Simulation summary

compound, space group, method, volume [Å3/atom], observed
Sr2HfS4, #139, r2SCAN+rVV10, 25.6, -
RbLaEuF6, P-62c, r2SCAN, 15.7, -
Tl2Hg3Se3S, #9, HSE06+D3, 26.0, -
CsAuTeO5, #12, r2SCAN, 23.9, -
LiLa4AuO8, #65, PBE, 15.0, volume = 14.80 Å³/atom (diffraction)
Ba3Er4O9, #146, PBEsol, 16.2, volume = 16.76 Å³/atom (diffraction)
Cs2MnAuF8, #12, r2SCAN+U+rVV10, 18.1, -
NaCrO4, #63, r2SCAN, 16.1, -
IrTlGe4, I4/mcm, r2SCAN, 22.4, -
MgBeS2, #122, r2SCAN, 18.1, -
Li5Fe3O8, #5, r2SCAN+U, 8.7, -
P2O3, P21/m, PBE, 21.4, -
YCo5, P6/mmm, PBE, 13.8, volume = 14.06 Å³/atom (diffraction)
SrCaF4, #11, r2SCAN, 13.5, -
CaGd2InN, #123, r2SCAN, 23.2, -
LuSI, Pmmn, PBE, 37.0, -